DFT results

r2SCAN+U predicts that elpasolite Cl6Cs2NaU has an atomic volume of 33.0 Å3/atom.
r²SCAN gives BSe3Tl (space group Cc, No. 9) an atomic volume of 25.1 Å3/atom. In the lab, BSe3Tl (Cc) shows a volume of 24.00 Å³/atom (diffraction).
r²SCAN gives F6GaY (space group Fm-3m, No. 225) an atomic volume of 16.7 Å3/atom.
r²SCAN predicts that AlK3O3 (space group C2/m, No. 12) has an atomic volume of 17.1 Å3/atom.
r2SCAN+U gives CrSnSbO6 (space group P42nm) an atomic volume of 11.2 Å3/atom.
r2SCAN+rVV10 predicts that ordered ZrSe0.5S1.5 (space group C2/m, No. 12) has an atomic volume of 24.2 Å3/atom.
r²SCAN gives YMgCuP2 (space group P3m1) an atomic volume of 18.9 Å3/atom.
r2SCAN+rVV10 gives FMoTe3Ti (space group P3m1, No. 156) an atomic volume of 22.5 Å3/atom.
r²SCAN gives B2CCe (space group R-3m, No. 166) an atomic volume of 11.9 Å3/atom. In experiments on B2CCe (R-3m), the volume is 11.85 Å³/atom (diffraction).
r2SCAN+U gives F3Na2O4SV (space group P-1, No. 2) an atomic volume of 12.4 Å3/atom.
r2SCAN+U gives CoF5Sr (space group C2/c, No. 15) an atomic volume of 15.8 Å3/atom.
r²SCAN predicts that lithium borofluoride (space group P3121, No. 152) has an atomic volume of 12.2 Å3/atom. Experiment gives it a volume of 12.67 Å³/atom (200 K, diffraction).
r2SCAN+U+rVV10 predicts that β-titanium(III) bromide has an atomic volume of 29.0 Å3/atom. Experiment gives TiBr3 (R-3) a volume of 28.21 Å³/atom (diffraction).
r²SCAN predicts that CaO8SnV2 (space group C2/m, No. 12) has an atomic volume of 14.1 Å3/atom.
r²SCAN gives CuScHfS4 (space group Imma) an atomic volume of 20.0 Å3/atom.
r²SCAN predicts that Cu3AsSe2S2 (space group Fmm2) has an atomic volume of 19.7 Å3/atom.
r²SCAN gives La2O2Sn (space group I4/mmm, No. 139) an atomic volume of 23.9 Å3/atom.
r²SCAN predicts that AuPO4 (space group C2/c) has an atomic volume of 14.2 Å3/atom.
r²SCAN gives CaH4MgNi (space group P213, No. 198) an atomic volume of 10.7 Å3/atom.
r2SCAN+rVV10 predicts that Br2F10Ge (space group P21/c, No. 14) has an atomic volume of 14.2 Å3/atom.
r2SCAN+rVV10 predicts that AgCuIn2Te4 (space group I-42m) has an atomic volume of 31.5 Å3/atom.
r2SCAN+rVV10 predicts that P-copper tungsten sulfide has an atomic volume of 21.5 Å3/atom.
r²SCAN gives copper(II) aluminate (space group I41/amd, No. 141) an atomic volume of 9.3 Å3/atom. In the lab, CuAl2O4 (Fd-3m) shows a volume of 9.33 Å³/atom (diffraction).
r2SCAN+rVV10 gives AsSeTe (space group C2/m, No. 12) an atomic volume of 28.2 Å3/atom.